DFT results

Task: estimate the r2SCAN result for GaSiO3 in P-31m, trigonal (under +1.5% shear between [1-100] and [0001]).
Answer: hole eff. mass (directional harmonic avg.) 0.604 m₀, strain energy 0.266 meV per atom and tangential stress 0.571 GPa

Task: estimate the rev-vdW-DF2 result for Y2GeCl2 in R-3m, rhombohedral (remark: doubtful: the gap is so narrow that the bands may be crossed or inverted).
Answer: calculated band gap Eg 0.05 eV

Q: What does r2SCAN give for Cd2PbRb2Se4 in C2/m, monoclinic?
A: The calculated band gap Eg is 1.63 eV.

Q: What does MACE-MPA-0 (machine-learned potential) give for CdCN2 in R-3m (+2.4% shear strain between [11-20] and [0001])?
A: The strain energy is 0.423 meV per atom and the tangential stress is 0.409 GPa.

Task: estimate the LDA result for ordered GeMgSe0.5Te1.5 in P3m1, trigonal (remark: doubtful: it includes the strain energy of another functional's geometry).
Answer: formation energy per atom -0.30 eV atom⁻¹

Task: estimate the r2SCAN+D3(BJ)-ATM result for C18H12N2S2 in P-1, triclinic (under 8 GPa).
Answer: calculated band gap Eg 0.00 eV

Task: estimate the r2SCAN result for IrNi3Ag4 in R3m.
Answer: total magnetic moment per atom 0.33 μB per atom

Q: What does LAK give for Ti2AuAl in I4/mmm?
A: The formation energy per atom is -0.39 eV atom⁻¹.

Task: estimate the PBEsol+D3(BJ) result for chalcopyrite ZnSnP2 in I-42d (-1% biaxial strain in the (001) plane).
Answer: strain energy 1.582 meV per atom and mean in-plane stress (negative in compression) -1.158 GPa

Task: estimate the r2SCAN+D3(BJ) result for NbW3Se6Te2 in P-6m2.
Answer: cell volume per atom 21.9 Å^3/atom

Task: estimate the HSE06 result for Ag3AuZn2O8 in P-1.
Answer: calculated band gap Eg 2.11 eV

Task: estimate the rev-vdW-DF2 result for Ge8SiC7 in P3m1, trigonal (-0.8% (0001) biaxial strain).
Answer: DOS within ~0.4 eV of EF 0.248 states/eV per atom, strain energy 1.460 meV per atom and mean in-plane stress (negative in compression) -2.252 GPa

Task: estimate the HSE06 result for ordered Zn2Sn0.5Ge0.5O4 in C2/m, monoclinic.
Answer: cell volume per atom 11.1 Å^3/atom

Task: estimate the LDA result for SbSe2 in C2, monoclinic (remark: doubtful).
Answer: electron effective mass m* 0.25 m₀

Task: estimate the PBEsol result for LuInGe2O7 in C2/m, monoclinic.
Answer: crystal density 6.245 g/cc, mean distance to the closest neighbouring atom 1.831 angstrom, unit cell dimension a 10.78 angstrom, length of lattice vector b 8.919 angstrom, unit-cell edge length c 6.734 angstrom and cell angle beta (conventional cell) 116.0 deg

Task: estimate the PET-OMat-S (machine-learned potential) result for BaOsN3 in Pmc21.
Answer: min. optical phonon freq. at Γ (imag. as negative) 32.47 cm⁻¹

Q: What does LDA give for CaRh3Ge2 in P6/mmm (remark: doubtful: the k-mesh, or the interpolation on it, may be too coarse)?
A: The DOS within ~0.2 eV of EF is 0.326 states/eV per atom.

Q: What does SevenNet-l3i5+D3(BJ) (machine-learned potential) give for ordered Cd0.6Zn0.4Se0.8Te0.2 in Imm2, orthorhombic?
A: The min. optical phonon freq. at Γ (imag. as negative) is 23.58 cm⁻¹.

Q: What does r2SCAN+D3(BJ) give for ErSeBr in Pmmn (remark: not the ground state)?
A: The formation energy per atom is -2.35 eV atom⁻¹.

Q: What does r2SCAN+rVV10 give for Al3CuCo2 in P4/mmm, tetragonal?
A: The cell volume per atom is 11.7 Å^3/atom.

Task: estimate the LDA result for AlBi2SbTe6 in Pm, monoclinic.
Answer: formation energy per atom -0.21 eV atom⁻¹

Q: What does r2SCAN give for CaTi2O4-type Al2MgO4 (+3.6% (001) biaxial strain)?
A: The cell volume per atom is 9.0 Å^3/atom.
Experimentally, unstrained Al2MgO4 (Fd-3m) has a volume of 9.87 Å³/atom (diffraction).

Q: What does AM05 give for GaW3C2 in P63/mmc, hexagonal (under 16 GPa)?
A: The cell volume per atom is 11.5 Å^3/atom.

Q: What does PET-OMat-S (machine-learned potential) give for Sr6AgPt in R-3?
A: The cell volume per atom is 45.1 Å^3/atom.

Task: estimate the PET-OMat-S (machine-learned potential) result for CuLi8 in I4/mmm, tetragonal ((100) plane strained biaxially by +2%, remaining dimensions unchanged).
Answer: strain energy 1.789 meV per atom and mean in-plane stress (negative in compression) 0.786 GPa

Q: What does rVV10 give for MnTaSe3 in P21/m?
A: The mean distance d_avg of the 7 nearest atoms from the Ta site is 2.731 angstrom.

Task: estimate the MEAM (force field) result for Ti3Pd5 in P4/mmm (at 20 GPa).
Answer: cell volume per atom 13.8 Å^3/atom

Task: estimate the r2SCAN result for Ni4Ta3 in I4/mmm, tetragonal (ε_[100] = +1%, uniaxial).
Answer: DOS within ~0.2 eV of EF 0.468 states/eV per atom, strain energy 0.639 meV per atom and σ_uniaxial (tensile > 0) 1.467 GPa

Q: What does r2SCAN give for Na2H4InO4Br in P4/nmm, tetragonal?
A: The hole eff. mass (directional harmonic avg.) is 1.456 m₀.

Q: What does HSE06 give for wurtzite-derived ZnSiN2 (under +3% shear between [001] and [100])?
A: The calculated band gap Eg is 4.80 eV.

Q: What does HSE06 give for FeSeO in P21/c (at 10 GPa)?
A: The calculated Eg (direct) is 2.985 eV.

Q: What does r2SCAN give for Sn2CaBa3O9 in P-3m1, trigonal (-1% (10-10) biaxial strain)?
A: The unit-cell edge length c is 7.347 angstrom, the crystal density is 6.104 g/cc, the mean distance to the closest neighbouring atom is 2.236 angstrom, the shortest center-to-vertex distance in the Ba coordination polyhedron is 2.948 angstrom, the distance from barium to the furthest atom in its first coordination sphere is 3.065 angstrom and the out-of-plane strain ε⊥ for the (10-10) orientation is 0.976 %.